Compound & Symmetry & Case & Functional & Remark & Theoretical E$_{g}$ [eV] & expt. \\
\hline
nickel germanate (Ni$_{2}$GeO$_{4}$) & Fd$\bar{3}$m & - & r2SCAN & doubtful & 2.1 & - \\
B$_{2}$PN & - & 2D slab & HSE06 & - & 2.8 & - \\
SnGeO2 & P4mm & - & LDA & - & 0.9 & - \\
ε-indium monoselenide & - & 2D slab, 3 layers thick & HSE06@PBE & - & 1.3 & InSe (P-6m2): optical gap 1.9 eV (film, 2 layers, 300 K, photoluminescence) \\
Ge2Sb2SeSTe3 & Cm & - & HSE06 & - & 0.2 & - \\
BiAlO$_{3}$ & C2/m & (100) surface plane, d$_{slab}$ = 11.8 Å & PBE & - & 2.5 & - \\
WMoSeTe$_{3}$ & C2/m & - & HSE06@PBE & - & 1.1 & - \\
In$_{2}$AlNP$_{2}$ & P3m1 & (11$\bar{2}$0) surface plane, d$_{slab}$ = 5.8 Å & HSE06 & - & 1.5 & - \\
L10 NiPd & P4/mmm & (110) surface, 3.8 Å film & PBEsol & - & 0.0 & - \\
Ga$_{5}$P$_{2}$As$_{3}$ & Imm2 & (100) surface plane, d$_{slab}$ = 3.9 Å & HSE06@PBE & - & 2.3 & bulk GaAs0.6P0.4 (alloy, F-43m): band gap 1.91 eV (300 K) \\
HfPtGe$_{2}$ & Pmn2$_{1}$ & (100) surface plane, d$_{slab}$ = 5.7 Å & BLYP & - & 0.0 & - \\
KInTe$_{2}$ & I4/mcm & (101) surface plane, d$_{slab}$ = 11.4 Å & PBE & - & 1.3 & - \\
Ga$_{2}$SeS & R3m & 2D slab, thickness 1 layer & HSE06@PBE & - & 3.0 & - \\
rhombohedral lithium niobate & R3c & - & HSE06@PBE & - & 5.5 & optical gap 3.78 eV (single crystal, indirect, non-reduced crystal, optical absorption) \\
MgCo$_{6}$Si$_{4}$Ge$_{2}$ & P3m1 & - & r2SCAN & - & 0.0 & - \\
antimony selenide (Sb$_{2}$Se$_{3}$) & Pnma & 2D slab, 2 layers thick & HSE06@PBE & - & 1.2 & bulk Sb2Se3 (orthorhombic, Pnma): band gap 1.2 eV (0 K, approximate) \\
BiSbSeTe2 & R3m & - & PBE+D3(BJ) & - & 0.2 & - \\
SnGeO4 & P2 & - & HSE03 & - & 3.6 & - \\
B$_{2}$AsSb & R3m & (11$\bar{2}$0) surface plane, d$_{slab}$ = 5.3 Å & HSE06 & - & 0.0 & - \\
CoRh3Ag2Cu2 & P1 & - & PBEsol & - & 0.0 & - \\
aluminum antimonide (AlSb) & - & (110) surface plane, d$_{slab}$ = 4.4 Å & PBEsol & - & 1.4 & bulk AlSb (F-43m): band gap 1.6 eV \\
MgAlB$_{4}$ & Immm & (100) surface plane, d$_{slab}$ = 9.1 Å & PBEsol & - & 0.0 & bulk MgAlB4 (phase not stated): band gap 0 eV (a metal, no gap) \\
Hf$_{3}$ZrO$_{8}$ & I$\bar{4}$2m & - & PBE & - & 4.4 & - \\
t-zirconia & - & (100) surface plane, d$_{slab}$ = 10.8 Å & PBE & - & 3.5 & bulk ZrO2 (tetragonal, P42/nmc): band gap 5.8 eV \\